Computed values

DFT (PBE) gives Ti2GeSi3 (C2) a volume of 14.7 Å³ per atom.
HSE06@PBE gives a (11-20) film of GaAlAs2 (about 8 Å thick ({110} on the underlying cubic axes), with Sb for the outermost As) a computed band gap of 1.03 eV.
DFT (PBE) gives As-site Sn (site 1 of 4) in In$_3$Al$_2$PAs$_4$ (Cm) (1/12 substitution) (remark: doubtful: the moment doesn't fit the electron count, so bands are partly filled on this k-mesh) a computed gap between filled and empty levels of 0.000 eV.
PBE+D4 gives a neutral O vacancy (site 3 of 4) in ordered Cd$_{0.25}$Zn$_{0.75}$O (P3m1) (32-atom simulation cell, with respect to the elemental phases) (remark: doubtful: it includes the strain energy of another functional's geometry) a defect formation energy of 3.82 eV.
DFT (PBEsol) predicts that Ag-site Mg (site 4 of 4) in Ag-In-Sn compound Ag$_9$In$_2$Sn (P2/m) (1/18 substitution) has a lattice constant a of 5.902 Å, a lattice constant b of 4.133 Å, a lattice constant c of 9.331 Å, a mean distance from the doped site to its 12 nearest neighbours of 2.953 Å and a change in volume per atom of 0.614 %.
DFT (PBE) gives the (11-20) facet of Ru-Cu-Al compound RuCuAl$_4$ (R-3m) (t$_{film}$ = 4.1 Å) a surface energy of 1.33 J/m².
DFT (r2SCAN) predicts that Cd substituting for In (next to 2 As and 2 Sb) in In4AsSb3 (Amm2) (25% Cd) has a lattice constant a of 4.548 Å, a lattice constant b of 8.895 Å, a lattice constant c of 13.10 Å, a mean distance from the doped site to its 4 nearest neighbours of 2.759 Å and a change in volume per atom of -1.226 %.
PW91 gives the (10-10) facet of zirconium titanium nitride ZrTi$_2$N$_3$ (P-3m1) (t$_{film}$ = 8.0 Å) (remark: doubtful: it includes the strain energy of another functional's geometry) a surface energy of 2.76 J/m².
DFT (PBE) predicts that the (11-20) surface of Cd5SeTe4 (R3m) (6.9 Å film) has an electron affinity of 3.92 eV.
DFT (r2SCAN) predicts that a neutral Si vacancy (next to 4 Ge, 5 Mo and 1 Si) in WMo$_3$Ge$_4$Si$_4$ (P4mm) (24-atom simulation cell, with respect to the elemental phases) has a defect formation energy of 2.46 eV.
DFT (r2SCAN) gives a neutral Cs vacancy in cesium manganese phosphide CsMn$_2$P$_2$ (I4/mmm) (25-atom simulation cell, with respect to the elemental phases) (remark: doubtful: it includes the strain energy of another functional's geometry) a defect formation energy of 1.37 eV.
DFT (PBE) predicts that the (10-10) surface of ZrN (P63/mmc) (8.2 Å film) has a density of states within about 0.2 eV of the Fermi level of 0.385 states/eV per atom.
DFT (PBEsol) gives neutral interstitial Fe in potassium iron sulfide KFe$_2$S$_3$ (Cmcm) (24-atom simulation cell, with respect to the elemental phases) (remark: doubtful) a defect formation energy of 1.02 eV.
DFT (r2SCAN) gives S-site P in erlichmanite (osmium disulfide) (1/32 substitution) a lattice constant a of 5.644 Å, a mean distance from the doped site to its 4 nearest neighbours of 2.322 Å and a change in volume per atom of 0.284 %.
As measured, HgS (F-43m) has an optical gap of 0.54 eV (film, absorption edge from transmission and reflection). PBE0 predicts that beta-mercury sulfide (F-43m) has a computed band gap of 0.00 eV.
MACE-MPA-0 (machine-learned potential) gives ordered Mg$_{0.2}$Zn$_{0.8}$O (Imm2) a shear modulus (Hill average) of 42.64 GPa, a Young's modulus (Hill average) of 115.0 GPa and a Poisson's ratio (Hill average) of 0.349.